DFT results

According to PBEsol, V5C4 (I4/m) has an atomic volume of 9.6 Å³ per atom. According to r²SCAN, Ni2GeO4 (Fd-3m) has an atomic volume of 9.9 Å³ per atom. At the r2SCAN+U level, CdF7Ni2 (C2/c) shows an atomic volume of 13.4 Å³ per atom. According to r²SCAN, LiNbO3 (I4/mcm) has an atomic volume of 17.3 Å³ per atom. Measurements on LiNbO3 (R3c) find a volume of 10.62 Å³/atom (293 K, diffraction). According to r²SCAN, AlAs2CdK (I-4m2) has an atomic volume of 26.0 Å³ per atom. At the PBE level, YNi2B2 (C2/c) shows an atomic volume of 12.2 Å³ per atom. According to r²SCAN, CaZrSiO5 (C2/c) has an atomic volume of 12.8 Å³ per atom. At the r2SCAN+rVV10 level, NiFe4S4 (Cmcm) shows an atomic volume of 16.7 Å³ per atom. According to r²SCAN, GaLiRh2 (Fm-3m) has an atomic volume of 12.8 Å³ per atom. According to r2SCAN+rVV10, Cs3SnF5 (Pc) has an atomic volume of 23.9 Å³ per atom. According to PBE, alpha-PbO2-type O2Si has an atomic volume of 7.9 Å³ per atom. Measurements on O2Si (P3221) find a volume of 12.54 Å³/atom (diffraction). At the r²SCAN level, Hf3Nb2GaSn3 (P63/mcm) shows an atomic volume of 19.7 Å³ per atom.